{"formula": "Al3 In1 O6", "sg": "R-3, No. 148", "xc": "DFT-r2SCAN", "atomic volume [Å^3/atom]": 10}
{"formula": "Ge1 O8 Si3", "sg": "Immm, No. 71", "case": "external pressure of 8 GPa", "xc": "rigid-ion Morse (force field)", "atomic volume [Å^3/atom]": 8}
{"formula": "ScTi6Nb", "sg": "P-6m2", "xc": "DFT (LDA)", "atomic volume [Å^3/atom]": 17}
{"formula": "α-Na2MoO4", "case": "[001] axis strained uniaxially by +1%", "xc": "DFT-r2SCAN", "atomic volume [Å^3/atom]": 13, "observed": "unstrained Na2MoO4 (Fd-3m): volume 13.50 Å³/atom (298 K, diffraction)"}
{"formula": "Al1 Mg5", "sg": "P2/m, No. 10", "xc": "DFT-PBEsol", "atomic volume [Å^3/atom]": 21}
{"formula": "zinc-blende AlP", "sg": "F-43m, No. 216", "xc": "GFN1-xTB (tight binding)", "atomic volume [Å^3/atom]": 22}
{"formula": "N8 Si3 Sn3", "sg": "P-6, No. 174", "xc": "PET-MAD-S 1.6 (machine-learned potential)", "atomic volume [Å^3/atom]": 13}
{"formula": "In1 N3 Sc1 Y1", "sg": "Cm, No. 8", "xc": "PET-OMat-S (machine-learned potential)", "atomic volume [Å^3/atom]": 13}